Calculated properties

hR24-tungsten triboride(101̄0) slab, slab thickness = 4.5 Å
functional: r2SCAN
workfunction: 5.4 eV

1T-palladium diselenide(112̄0) slab, slab thickness = 3.8 Å
functional: PBEsol
remark: doubtful
workfunction: 4.4 eV
measured: PdSe2 (puckered pentagonal layered, Pbca): work function 4.88 eV (film, 20 layers, Kelvin probe force microscopy)

TiAlN(100) slab in I4̄m2, tetragonal, slab thickness = 8.3 Å
functional: optB86b-vdW
workfunction: 3.7 eV

Pd₃AuSb₈(0001) slab in R3̄, rhombohedral, slab thickness = 3.8 Å
functional: HSE06
remark: doubtful
workfunction: 4.2 eV

PdZn₃(100) slab in I4/mmm, tetragonal, slab thickness = 5.5 Å
functional: LDA
workfunction: 4.6 eV

Nb₄CrSi₃, (101)-cut slab, ≈9 Å thick, Nb → V substitution at the outermost Nb sites
functional: HSE06
workfunction: 4.4 eV

ScAl₂(101̄0) slab in P6₃/mmc, hexagonal, slab thickness = 13.8 Å
functional: LDA
workfunction: 3.8 eV

MgYSc in P4/nmm, (100) surface, 5.0 Å film
functional: r2SCAN
workfunction: 3.2 eV

RuPtP, (110)-cut slab, ≈8 Å thick, Pt → Au substitution at the outermost Pt sites
functional: HSE06
workfunction: 4.7 eV

LaNiGe(100) slab in P4/nmm, tetragonal, slab thickness = 8.4 Å
functional: mBEEF
workfunction: 2.9 eV

HfWS₄(100) slab in P2₁, monoclinic, slab thickness = 5.6 Å
functional: PBEsol
workfunction: 5.4 eV

Ca4LaSe5, (001) film, about 15 Å thick ({100} on the underlying cubic axes)
functional: r2SCAN
workfunction: 2.6 eV